Computed values

Q: What does revPBE give for Pb6O (P-31c) (-2% biaxial strain in the (0001) plane)?
A: The near-Fermi-level density of states (DOS, window half-width ≈ 0.4 eV) is 0.435 states/eV per atom.

Q: What does DFT (r2SCAN) give for Nb3TiO8 (Cmmm) (-4.5% uniaxial strain along [010])?
A: The near-Fermi-level density of states (DOS, window half-width ≈ 0.4 eV) is 0.489 states/eV per atom, the E(ε) − E(0) is 35.84 meV atom⁻¹ and the tension-positive uniaxial stress is -20.30 GPa.

Q: What does revPBE give for HfTiTa<sub>2</sub>Si<sub>8</sub> (Pm, No. 6) (-2.4% biaxial strain parallel to (001))?
A: The near-Fermi-level density of states (DOS, window half-width ≈ 0.4 eV) is 0.394 states/eV per atom.

Q: What does DFT (PBE) give for Ru<sub>4</sub>Ir<sub>3</sub> (P3m1, No. 156) (at p = 3 GPa)?
A: The near-Fermi-level density of states (DOS, window half-width ≈ 0.4 eV) is 0.865 states/eV per atom.

Q: What does DFT (r2SCAN) give for Nb<sub>3</sub>WO<sub>8</sub> (Cmmm, No. 65)?
A: The near-Fermi-level density of states (DOS, window half-width ≈ 0.4 eV) is 0.420 states/eV per atom.

Q: What does DFT (r2SCAN) give for Ta<sub>5</sub>HfC<sub>3</sub>Si<sub>3</sub> (Cm, No. 8)?
A: The near-Fermi-level density of states (DOS, window half-width ≈ 0.4 eV) is 0.370 states/eV per atom.

Task: estimate the DFT (PBEsol) result for MnFePtNi<sub>9</sub> (Amm2, No. 38) (uniaxial strain ε = +1.5% along [100]).
Answer: near-Fermi-level density of states (DOS, window half-width ≈ 0.4 eV) 1.132 states/eV per atom, DOS spin polarization near E<sub>F</sub> -39.74 %, largest local magnetic moment (spin contribution) 3.139 Bohr magnetons and E(ε) − E(0) 1.156 meV atom⁻¹

Q: What does revPBE give for TaNb2N3 (C2/m) (at 5 GPa)?
A: The near-Fermi-level density of states (DOS, window half-width ≈ 0.4 eV) is 0.411 states/eV per atom.

Task: estimate the DFT (PBE) result for TiNb<sub>2</sub>N<sub>3</sub> (C2/m, No. 12) (+1.5% biaxial strain parallel to (001)).
Answer: near-Fermi-level density of states (DOS, window half-width ≈ 0.4 eV) 0.452 states/eV per atom

Task: estimate the DFT (PBEsol) result for Cs4PF (Pmn21) (+1.5% biaxial strain in the (001) plane).
Answer: near-Fermi-level density of states (DOS, window half-width ≈ 0.4 eV) 0.311 states/eV per atom, E(ε) − E(0) 1.582 meV atom⁻¹ and mean in-plane stress (negative in compression) 0.433 GPa

Task: estimate the vdW-DF-cx result for HfVAlC (P-3m1) (P-3m1 order with 25% unlike pairs).
Answer: near-Fermi-level density of states (DOS, window half-width ≈ 0.4 eV) 0.529 states/eV per atom

Task: estimate the DFT (r2SCAN) result for WTaCN (Pm) (+3% biaxial strain in the (001) plane).
Answer: near-Fermi-level density of states (DOS, window half-width ≈ 0.4 eV) 0.312 states/eV per atom, E(ε) − E(0) 42.70 meV atom⁻¹ and mean in-plane stress (negative in compression) 19.96 GPa

Q: What does PBE+D3(BJ) give for HfTi<sub>4</sub>S<sub>3</sub>Se<sub>7</sub> (P3m1, No. 156) (+2.4% biaxial strain parallel to (0001))?
A: The near-Fermi-level density of states (DOS, window half-width ≈ 0.4 eV) is 0.268 states/eV per atom, the E(ε) − E(0) is 9.018 meV atom⁻¹ and the mean in-plane stress (negative in compression) is 3.177 GPa.

Q: What does optB88-vdW give for AgH<sub>2</sub>N (I-4, No. 82) (at p = 2 GPa)?
A: The near-Fermi-level density of states (DOS, window half-width ≈ 0.4 eV) is 0.038 states/eV per atom.

Task: estimate the DFT (PBEsol) result for ordered Hf<sub>0.5</sub>Zr<sub>0.5</sub>N (P4/mmm, No. 123) (P4/mmm chemical order, 22% hetero-pairs).
Answer: near-Fermi-level density of states (DOS, window half-width ≈ 0.4 eV) 0.310 states/eV per atom and energy relative to the P4mm ordering 1.383 meV atom⁻¹

Q: What does DFT (PBEsol) give for Sc<sub>5</sub>YN<sub>6</sub> (C2/m, No. 12) (uniaxial strain ε = +2% along [100])?
A: The near-Fermi-level density of states (DOS, window half-width ≈ 0.4 eV) is 0.042 states/eV per atom, the E(ε) − E(0) is 4.903 meV atom⁻¹ and the tension-positive uniaxial stress is 6.510 GPa.

Task: estimate the DFT (LDA) result for TaCrN<sub>2</sub> (P-6, No. 174).
Answer: near-Fermi-level density of states (DOS, window half-width ≈ 0.4 eV) 0.546 states/eV per atom, DOS spin polarization near E<sub>F</sub> 44.32 % and largest local magnetic moment (spin contribution) 1.149 Bohr magnetons

Q: What does rev-vdW-DF2 give for NiO (P4/nmm, No. 129) (at the lattice parameters of SnO)?
A: The near-Fermi-level density of states (DOS, window half-width ≈ 0.4 eV) is 0.893 states/eV per atom, the DOS spin polarization near E<sub>F</sub> is -44.79 % and the largest local magnetic moment (spin contribution) is 0.912 Bohr magnetons.
Experimentally, NiO (Fm-3m) has an ordered moment of 1.94 μB (for Ni, at 2 K, by neutron diffraction, on a powder).

Q: What does DFT (PBEsol) give for Sc<sub>4</sub>Ir<sub>7</sub>Co (C2/m, No. 12)?
A: The near-Fermi-level density of states (DOS, window half-width ≈ 0.4 eV) is 0.837 states/eV per atom.

Q: What does DFT (PBE) give for Fe<sub>5</sub>B<sub>2</sub>Si (I4/mcm, No. 140) (-2.4% (001) biaxial strain, out-of-plane dimension fixed)?
A: The near-Fermi-level density of states (DOS, window half-width ≈ 0.4 eV) is 0.856 states/eV per atom, the DOS spin polarization near E<sub>F</sub> is -39.64 %, the largest local magnetic moment (spin contribution) is 1.888 Bohr magnetons and the mean in-plane stress (negative in compression) is -12.93 GPa.

Q: What does DFT (PBE) give for LiVS<sub>2</sub> (C2/m, No. 12)?
A: The near-Fermi-level density of states (DOS, window half-width ≈ 0.4 eV) is 0.561 states/eV per atom and the largest local magnetic moment (spin contribution) is 1.325 Bohr magnetons.

Task: estimate the DFT (PBEsol) result for HfNbIr2O8 (C2/m) (+2% uniaxial strain along [001], other dimensions held).
Answer: near-Fermi-level density of states (DOS, window half-width ≈ 0.4 eV) 0.322 states/eV per atom, E(ε) − E(0) 4.130 meV atom⁻¹ and tension-positive uniaxial stress 5.760 GPa

Task: estimate the optB86b-vdW result for CdMnPI (Cm, No. 8) (+2% (001) biaxial strain, out-of-plane dimension fixed).
Answer: near-Fermi-level density of states (DOS, window half-width ≈ 0.4 eV) 0.407 states/eV per atom and largest local magnetic moment (spin contribution) 3.335 Bohr magnetons

Q: What does optB88-vdW give for WMo2N3 (P-3m1)?
A: The near-Fermi-level density of states (DOS, window half-width ≈ 0.4 eV) is 0.459 states/eV per atom.